crystal; space group; system; theory; remark; result; lab value
lithium barium nitride (Li4BaN2); I4_1/amd; (110) biaxial strain, ε_∥ = +1%, ε_⊥ = 0; PBE+D3(BJ); doubtful; hole effective mass m_h* harmonically averaged over directions 2.086 m_e; -
intermetallic Eu3Ni6Al2; Im-3m; -; PBE+U; -; mean atomic volume 17.2 A^3/atom; -
AgScO2; R-3m; on the lattice of KScO2; PET-OMat-S (machine-learned potential); -; wavenumber of the lowest-lying optical phonon at the Brillouin zone centre (negative if imaginary) -64.60 cm^-1; -
lutetium indium arsenide (Lu3In2As5); C2/m; -; SevenNet-l3i5 (machine-learned potential); -; mean atomic volume 23.6 A^3/atom; -
Nb2CN; C2/m; uniaxial strain ∥ [100]: +4.5%, transverse dimensions constant; DFT (r2SCAN); -; "electronic density of states near the Fermi level (within about 0.4 eV) 0.335 states/eV per atom; E_strained − E_unstrained 33.15 meV atom⁻¹; axial stress under uniaxial loading (tensile positive) 19.42 GPa"; -
Hf4CN3; C2/m; biaxially strained by -3% in the (001) plane; CHGNet 0.3.0 (machine-learned potential); -; mean atomic volume 11.6 A^3/atom; -
Al3B5P8; P3m1; -; r²SCAN+D3(BJ); -; electronic density of states near the Fermi level (within about 0.4 eV) 0.267 states/eV per atom; -
Hf3CN; R-3; -; WC; -; electronic density of states near the Fermi level (within about 0.2 eV) 0.652 states/eV per atom; -
AlNbAs2Cl2; P2/m; -; r²SCAN+rVV10; -; electronic density of states near the Fermi level (within about 0.2 eV) 0.436 states/eV per atom; -
CSi7; R3; uniaxial [11-20] strain of -1.5%; DFT (PBEsol); -; "electronic density of states near the Fermi level (within about 0.2 eV) 0.147 states/eV per atom; E_strained − E_unstrained 1.795 meV atom⁻¹; axial stress under uniaxial loading (tensile positive) -2.435 GPa"; -
zirconium tantalum titanium silicide (ZrTaTi2Si4); Pmmm; biaxially strained by -3.6% in the (100) plane; DFT (LDA); -; "electronic density of states near the Fermi level (within about 0.2 eV) 0.571 states/eV per atom; E_strained − E_unstrained 27.38 meV atom⁻¹; average of the two in-plane principal stresses (tension taken as positive) -7.913 GPa"; -
MgYGaSnN4; Pm; -; DFT (LDA); doubtful; hole effective mass m_h* harmonically averaged over directions 2.465 m_e; -
Ta2CN; P3m1; -1% biaxial strain in the (0001) plane; optB86b-vdW; -; "electronic density of states near the Fermi level (within about 0.2 eV) 0.570 states/eV per atom; average Fermi velocity 3.527 10⁵ m/s"; -
LaRu3Si2; P6/mmm; at 4 GPa; DFT (PBE); -; "lattice constant a 5.652 angstrom; lattice parameter c 3.574 angstrom; ρ_calc 8.367 g/cm3; average nearest-neighbor distance ⟨d_NN⟩ 2.561 angstrom; shortest Ru–X distance (X in the first shell) 2.420 angstrom; longest Ru bond length in the first coordination shell 2.420 angstrom"; LaRu3Si2 (P6/mmm) at ambient pressure: a = 5.676, c = 3.558 Å (powder XRD at room temperature)
SiO2; Ima2; at 16 GPa; PBE+D3; -; mean atomic volume 10.8 A^3/atom; SiO2 (P3221) at ambient pressure: volume = 12.58 Å³/atom (298 K, diffraction)
indium gallium phosphide (In2GaP3); C222_1; -; DFT (LDA); -; hole effective mass m_h* harmonically averaged over directions 0.174 m_e; -